Fe<sub>6</sub>CN<sub>2</sub> [P-31m, no. 162], at a pressure of 15 GPa by vdW-DF-cx -> net moment 0.8 μB/atom
T′-La2CuO4 [I4/mmm], -0.8% biaxial strain in the (100) plane by DFT-r2SCAN -> lattice constant c 12.49 Å, density 6.765 g/cm³, mean distance to the nearest neighbour 2.203 Å, shortest distance from O to its first shell of neighbours 1.980 Å, longest distance from O to its first shell of neighbours 2.370 Å, strain normal to the (100) plane 0.726 %; vs experiment: unstrained La2CuO4 (Cmce): density 7.03 g/cm³ (single crystal, annealed in N2); unstrained La2CuO4 (K2NiF4 type, I4/mmm): a = 3.79, c = 13.19 Å (oxygen excess delta, non-superconducting)
Pd5Sn [Pmmn] by PET-OMAD-S (machine-learned potential) -> shear modulus (Hill average) 48.80 GPa, Young's modulus (Hill average) 134.2 GPa, Poisson's ratio (Hill average) 0.375, longitudinal speed of sound in a polycrystal 4.548 km/s, transverse speed of sound in a polycrystal 2.032 km/s, elastic Debye temperature 275.3 K
zinc metasilicate [Ibam, no. 72], uniaxially strained by +2% along [001] by DFT-r2SCAN -> energy relative to the unstrained cell 3.224 meV/atom, uniaxial stress, positive in tension 3.789 GPa
Ba<sub>6</sub>Bi<sub>3</sub>O<sub>2</sub> [I4/mmm, no. 139] by DFT-PBEsol -> density of states within about 0.4 eV of the Fermi level 0.651 states/eV per atom, shear modulus (Hill average) 13.74 GPa, Young's modulus (Hill average) 36.22 GPa, elastic constant C11 47.23 GPa, elastic constant C12 30.53 GPa, elastic constant C13 21.57 GPa
La3Se4 [R-3m] by DFT-HSE06 (remark: doubtful: it includes the strain energy of another functional's geometry) -> energy of formation -2.1 eV/atom; vs experiment: La3Se4 (I-43d): formation enthalpy -1340 kJ/mol (298 K)
Ba<sub>4</sub>SbTe<sub>2</sub>Br [I4/mmm, no. 139] by DFT-r2SCAN -> elastic constant C13 9.01 GPa, elastic constant C33 56.17 GPa, elastic constant C44 10.86 GPa, Poisson's ratio (Hill average) 0.253, longitudinal speed of sound in a polycrystal 3.209 km/s, transverse speed of sound in a polycrystal 1.844 km/s
In<sub>5</sub>N<sub>2</sub>Sb<sub>3</sub> [Imm2, no. 44], at a pressure of 1 GPa by DFT-r2SCAN -> density of states within about 0.2 eV of the Fermi level 0.236 states/eV per atom